Simulation summary

compound & space group & case & method & remark & result & expt. \\
\hline
Zn$_{5}$S$_{3}$SeTe & Imm2, No. 44 & - & r2SCAN & doubtful & hole effective mass (harmonic mean over directions) 0.492 m_e & - \\
GaVS$_{4}$ & Cmmm, No. 65 & at 10 GPa & SevenNet-l3i5 (machine-learned potential) & - & average volume per atom 17 A^3/atom & - \\
Ge$_{2}$N$_{2}$O & Cmc2$_{1}$, No. 36 & - & SevenNet-l3i5 (machine-learned potential) & - & average volume per atom 14 A^3/atom & volume = 13.68 Å³/atom (diffraction) \\
Cr$_{2}$VAs$_{2}$I$_{2}$ & C2/m, No. 12 & +2.4% uniaxial strain along [001], other dimensions held & MACE-MPA-0 (machine-learned potential) & - & E(ε) − E(0) 1.611 meV atom⁻¹; applied uniaxial stress (σ > 0 for tension) 0.808 GPa & - \\
rhombohedral MoS$_{2}$ & - & +0.75% biaxial strain in the (0001) plane & GFN1-xTB (tight binding) & doubtful: it relaxed to a cell whose proportions differ from the given one's by over 8%; without LO-TO splitting & highest phonon wavenumber at q = 0 (without LO–TO splitting) 398 1/cm & unstrained MoS2 (P63/mmc): highest zone-centre phonon = 470 cm⁻¹ (300 K, infrared reflectivity) \\
GeSi$_{3}$C$_{3}$Sn & P3m1, No. 156 & at 3 GPa & GFN1-xTB (tight binding) & - & average volume per atom 14 A^3/atom & - \\
Au$_{3}$CuSn$_{4}$ & Pmma, No. 51 & +3% uniaxial strain along [001] & r2SCAN & - & electronic density of states near the Fermi level (within about 0.4 eV) 0.346 states/eV per atom & - \\
InGaAlN3 & P3m1 & - & SevenNet-0 (machine-learned potential) & - & single-crystal elastic constant C44 63.28 GPa; Poisson's ratio (Hill) 0.300; Vickers hardness (empirical model) 11.37 GPa; longitudinal sound speed in the polycrystalline material 6.918 km/s; polycrystalline shear wave velocity 3.700 km/s; θ$_{D}$ from elastic constants 526.5 K & - \\
Si2CO6 & C222 & - & LDA & - & average volume per atom 11 A^3/atom & - \\
Ta$_{2}$NbCN$_{2}$ & Amm2, No. 38 & - & PBE & - & electronic density of states near the Fermi level (within about 0.4 eV) 0.237 states/eV per atom & - \\
BaMg$_{2}$P$_{2}$ & P-3m1, No. 164 & - & PBE & - & lowest optical-branch frequency at the BZ center (negative for an imaginary mode) 100.2 1/cm; direction-averaged optical dielectric constant 8.388 & - \\
InGa & R-3m, No. 166 & - & PBEsol & - & theoretical density 6.955 g/cm^3 & - \\
delafossite LuAgO$_{2}$ & R-3m, No. 166 & - & PBE & - & effective mass of electrons 0.50 m_e & - \\
LaN & P6$_{3}$mc, No. 186 & on the lattice of AcN & HSE06 & - & calculated band gap E$_{g}$ 2.2 eV & - \\
hexagonal ZnS & - & started as wurtzite & Stillinger-Weber (force field) & - & energy relative to the Cm phase -0.01 meV atom⁻¹ & - \\
B2 ErZn & Pm-3m, No. 221 & +2% uniaxial strain along [110] & PBEsol & - & electronic density of states near the Fermi level (within about 0.2 eV) 2.392 states/eV per atom; Fermi velocity averaged over the Fermi surface 1.232 10⁵ m/s; spin polarization ratio near the Fermi energy -75.03 %; maximum local spin moment 2.435 μB; E(ε) − E(0) 2.353 meV atom⁻¹; applied uniaxial stress (σ > 0 for tension) 1.831 GPa & - \\
ZrVP$_{2}$Cl$_{2}$ & - & two-dimensional structure & MACE-MPA-0 (machine-learned potential) & - & ΔH$_{f}$ -0.9 eV/atom & - \\
Si$_{3}$C & P3m1, No. 156 & at 3 GPa & GFN1-xTB (tight binding) & - & average volume per atom 16 A^3/atom & - \\
Ti$_{3}$NiPd$_{2}$Ge$_{3}$ & Amm2, No. 38 & - & r2SCAN & - & electronic density of states near the Fermi level (within about 0.2 eV) 0.498 states/eV per atom & - \\
BaPbTi$_{2}$O$_{6}$ & Amm2, No. 38 & on the lattice of BaPbSn2O6 & PBEsol & - & hole effective mass (harmonic mean over directions) 1.506 m_e & - \\
Ag$_{2}$CuAl$_{2}$ & R3m, No. 160 & - & PBEsol & - & electronic density of states near the Fermi level (within about 0.2 eV) 0.233 states/eV per atom; direction-averaged ω$_{p}$ 7.221 eV; ħω_p,ab 7.074 eV; c-axis unscreened plasma energy 7.507 eV; ρ$_{0λ}$ averaged over transport directions 10.38 10⁻¹⁶ Ω m²; ρλ figure of merit for basal-plane transport 10.35 10⁻¹⁶ Ω m² & - \\
GaAlNAs & P3m1, No. 156 & on the lattice of GaAlNP & r2SCAN & doubtful: differences from other cells or methods may come from unequal k-meshes, smearings or other settings; without LO-TO splitting & highest phonon wavenumber at q = 0 (without LO–TO splitting) 722 1/cm & - \\
NiPO3 & - & sheet, on the lattice of TiPO3 & HSE06 & - & maximum local spin moment 1.728 μB & - \\
FeCoB2 & I-4m2 & - & SevenNet-l3i5 (machine-learned potential) & - & K$_{0}$ 225 GPa & - \\
WSe$_{2}$ & P4$_{2}$/mnm, No. 136 & - & PBEsol & - & lowest optical-branch frequency at the BZ center (negative for an imaginary mode) -49.63 1/cm & - \\
Ti$_{5}$ZrN$_{6}$ & P-3m1, No. 164 & - & PBE & - & average volume per atom 10 A^3/atom & - \\
Pb$_{2}$ZrTiO$_{6}$ & I4/m, No. 87 & +1.5% biaxial strain in the (001) plane & PBEsol & - & average volume per atom 13 A^3/atom & - \\
MoRu$_{3}$ & P-6m2, No. 187 & +3% uniaxial strain along [11-20] & PBE & - & average volume per atom 14 A^3/atom & - \\
Mg$_{3}$ZnSe$_{4}$ & Cmmm, No. 65 & - & PBEsol & - & effective mass of electrons 0.24 m_e & - \\
Li2GeTeO6 & R3 & -1.5% biaxial strain in the (11-20) plane & PBE & - & effective mass of electrons 0.56 m_e & - \\
fcc Ru & - & - & AM05 & - & electronic density of states near the Fermi level (within about 0.2 eV) 1.042 states/eV per atom; Fermi velocity averaged over the Fermi surface 6.961 10⁵ m/s; Voigt–Reuss–Hill shear modulus 203.5 GPa; E$_{Hill}$ 510.4 GPa; Poisson's ratio (Hill) 0.254; longitudinal sound speed in the polycrystalline material 6.994 km/s & Ru (P63/mmc): shear modulus = 168.6 GPa, Young's modulus = 414 GPa (annealed), longitudinal speed of sound = 6.75 km/s (single crystal); Ru (hcp, P63/mmc): Poisson's ratio = 0.25 (298 K, annealed) \\
InGa$_{3}$Te$_{4}$ & P3m1, No. 156 & +1% biaxial strain in the (0001) plane & PBE+D3(BJ) & - & E(ε) − E(0) 1.411 meV atom⁻¹; average in-plane stress (tensile positive) 0.757 GPa & - \\